Calculated properties

Within r²SCAN+rVV10, Ac6Sb5F3 [P2/c] is found to have a volumetric mass density of 7.66 g/cc, an energy above the convex hull of competing phases of 69 meV/atom and an energy of cohesion of 5.16 eV per atom.

Within DFT-HSE06, Bi12MnGa11O48 [Cmmm] is found to have a volumetric mass density of 8.10 g/cc and an energy above the convex hull of competing phases of 130 meV/atom.

Within HSEsol, ScGaO3 [Pnma] is found to have a formation enthalpy of -2.89 eV per atom.

Within a learned potential, on slabs that it relaxed and DFT didn't, Sc27GeN24 [P4mm] is found to have an average surface energy of the equilibrium crystal shape from slabs relaxed with a machine-learned potential rather than DFT of 1.16 J m-2, an area fraction of the dominant facet family in the Wulff shape (MLIP-relaxed slabs, no DFT relaxation) of 50 %, an equilibrium morphology flatness from MLFF-optimised slabs without DFT re-optimisation of 1.99, an elongation of the Wulff construction from slabs optimized with a machine learning interatomic potential but not with DFT of 1 and a Wulff particle sphericity Ψ (surface slabs relaxed by a machine-learning force field, not DFT) of 0.76.

Within r²SCAN+rVV10, MoO2 [R3m] is found to have a volume per atom of 11.2 Å³ per atom. As measured, MoO2 (P21/c) has a volume of 10.96 Å³/atom (diffraction).

A H(i) center in InSe [C2/m] was studied in r²SCAN+rVV10, against HSE06's band edges, where its donor level below the CBM equals 0.16 eV, its acceptor level position above Ev equals 1.23 eV, its deepest defect level measured from the nearest band edge equals 0.16 eV and its formation energy of interstitial H⁺ with the Fermi level at the valence band maximum equals 0.57 eV.

Within PET-MAD corrected by r²SCAN+U, by classical dynamics, BaCdO2 [P3_121] (element: O, temperature: 1200, vacancies: 2) (remark: from a line fitted to a curved Arrhenius plot) is found to have an activation energy of oxygen self-diffusion with 2% vacancies on the oxygen sublattice from molecular dynamics with a DFT-corrected interatomic potential of 1.32 eV.

Within r²SCAN0, ThB2O5 [C2/c] is found to have a computed direct band gap of 8.08 eV, a computed band gap with SOC of 7.89 eV, a volumetric mass density of 5.50 g/cc and an energy above the convex hull of competing phases of 14 meV/atom. Measurements on ThB2O5 (monoclinic, C2/m) find a density of 5.53 g/cm³.

Within DFT-r2SCAN, Hf3AlC2 [C2/m] is found to have a bulk modulus K of 174 GPa.

Mn2Sc3AlO8 [P213] was studied in r²SCAN+U, where its formation enthalpy equals -3.22 eV per atom.

Within DFT-r2SCAN, Fe3Co [P4/mmm] is found to have a largest atom-resolved magnetic moment of 2.87 Bohr magnetons, a saturation magnetization of 2.48 T, a magnitude of the spin polarisation P at the Fermi energy of 18 % and an E(lowest non-FM order) − E(FM) of 220 meV per magnetic atom. When Fe3Co (phase not stated) is measured, the saturation magnetisation is 2.504 T (298 K).

Within HSEsol, SrCu16Be7SnSi7Te32 [P-42m] is found to have a magnetic moment of 0.00 Bohr magnetons per atom.

Within DFT-r2SCAN, Fe2O3 [C2/m] is found to have a computed electronic band gap of 1.42 eV. When Fe2O3 (hematite, R-3c) is measured, the band gap is 2.2 eV (direct).

Within DFT-r2SCAN, HfMo [Pm-3m] is found to have a volume per atom of 18.1 Å³ per atom.

Within DFT-r2SCAN, Mg16ReAs7N24 [Pm] is found to have an electronic part of the relative permittivity at the r²SCAN level of 4.63.

HfMoCo2Si2 [Cmc2_1] was studied in DFT-HSE06, where its computed electronic band gap equals 0.00 eV.